Calculations on SrCu₂O₂ (space group No. 141) with DFT-r2SCAN yield a holes' distance to the next band at their edge of 0.00 eV.

Calculations on NbVC2 (space group P63/mmc) with DFT-r2SCAN yield a volume of 10 Å³/atom.

With DFT-r2SCAN, we obtain for the (310) facet of Zr₆GeSi (space group No. 81) a work function of 3.6 eV.

Calculations on the (011̄) facet of Bi₁₂PdTa₂WO₂₈ (space group No. 1) with DFT-r2SCAN (remark: may be polar) yield a surface energy of 0.7 J/m2.

Calculations on the (101) facet of CsIr₂B₂ (space group No. 70) with r2SCAN+rVV10 yield a surface energy of 0.7 J/m2.

With DFT-r2SCAN, we obtain for the (101̄) facet of Ta₅AlC₆ (space group No. 12) a surface energy of 1.8 J/m2.

Calculations on Ta32GaSe7 (space group P4mm) with r2SCAN+rVV10 yield a density of 14.61 g/cm³, an energy above competing phases of 33 meV/atom, a cohesive energy of 7.50 eV/atom and a states at Fermi level of 0.66 per eV per atom.

With DFT-r2SCAN, we obtain for SrLaAl₂O₅F (space group No. 63) a density of 5.72 g/cm³, an energy above competing phases of 75 meV/atom and a cohesive energy of 6.34 eV/atom.

Calculations on KLaMgTeO₆ (space group No. 82) with HSEsol yield a magnetic moment of 0.0 μB/atom.

Calculations on KNaSr3Ir8Si8 (space group I4mm) with DFT-r2SCAN yield a formation energy of -0.8 eV/atom.

With DFT-r2SCAN, we obtain for Ca₂NdCd₂ (space group No. 127) a density of 4.79 g/cm³, an energy above competing phases of 93 meV/atom and a states at Fermi level of 1.08 per eV per atom.

Calculations on AlZrTe₂ (space group No. 164) with DFT-r2SCAN yield a computed band gap of 0.0 eV.

Calculations on Zn₂InAsTe₂ (space group No. 156) with r2SCAN+rVV10 yield a volume of 28 Å³/atom.

Calculations on PbO (space group P63mc) with DFT-r2SCAN yield a volume of 22 Å³/atom. Measurements on PbO (P4/nmm) find a volume of 19.65 Å³/atom (30 K, diffraction).

With DFT-r2SCAN, we obtain for Sc₂Ru₃Si (space group No. 166) a volume of 16 Å³/atom.

With DFT-r2SCAN, we obtain for Mg₂VB₅ (space group No. 166) a density of 3.35 g/cm³, an energy above competing phases of 27 meV/atom, a cohesive energy of 5.25 eV/atom and a states at Fermi level of 0.30 per eV per atom.

Calculations on the (101̄2) facet of AcAu₂ (space group No. 191) with r2SCAN+rVV10 yield a work function of 3.3 eV.

With DFT-r2SCAN, we obtain for Re₃N (space group No. 194) a density of 19.40 g/cm³, an energy above competing phases of 191 meV/atom, a cohesive energy of 6.77 eV/atom and a states at Fermi level of 0.56 per eV per atom.

Calculations on the (112̄0) facet of TiSi₃C₄ (space group No. 160) with DFT-r2SCAN yield an ionization potential of 5.2 eV.

Calculations on ZnGa₄As₄Te (space group No. 82) with DFT-r2SCAN yield a shear modulus of 40 GPa and a Young's modulus of 100 GPa.

Calculations on Ti₁₂Si₁₇As₇ (space group No. 38) with DFT-r2SCAN yield a formation energy of -0.6 eV/atom.

With DFT-r2SCAN, we obtain for Ba₃Ag₂O₅ (space group No. 71) a bulk modulus of 89 GPa.

Calculations on Sr₂Bi₂Se₅ (space group No. 164) with HSE06 with spin-orbit coupling yield an excess of the least direct gap over the band gap by HSE06 with spin-orbit coupling of 0.00 eV and a narrowing of HSE06's band gap by spin-orbit coupling of 0.65 eV.

With DFT-HSE06, we obtain for LiCuAl₂Se₄ (space group No. 82) a computed band gap of 3.0 eV.

With r2SCAN+rVV10, with faces that a learned potential relaxed and DFT didn't, we obtain for BiAs₃O₆ (space group No. 18) a formation energy of a 5 nm particle, from slabs that a learned potential relaxed and DFT didn't of -1.231 eV per atom.

With r2SCAN+rVV10, we obtain for LaTa3W3MoS14 (space group Pm) (no spin) a density of 6.38 g/cm³ and a cohesive energy of 5.90 eV/atom.

With DFT-r2SCAN, we obtain for ScMnCo₂ (space group No. 225) a bulk modulus of 143 GPa.

With DD-r2SCANH with spin-orbit coupling, we obtain for Mg3Nb4O12F2 (space group C2/c) a computed band gap of 6.2 eV.

Calculations on NaZr₂Nb₂Ge₂O (space group No. 129) with DFT-PBEsol yield a formation energy of -1.1 eV/atom.

Calculations on K₆PdAs₂ (space group No. 166) with the study of doping limits (r2SCAN+rVV10, against HSE06's band edges) yield a p-type doping limit above the valence-band top of -0.14 eV.

With r2SCAN+rVV10, we obtain for Cu₂HgSnTe₄ (space group No. 33) a formation energy of -0.1 eV/atom.

With DFT-r2SCAN, we obtain for Rh₂CuGa₄ (space group No. 166) a volume of 15 Å³/atom.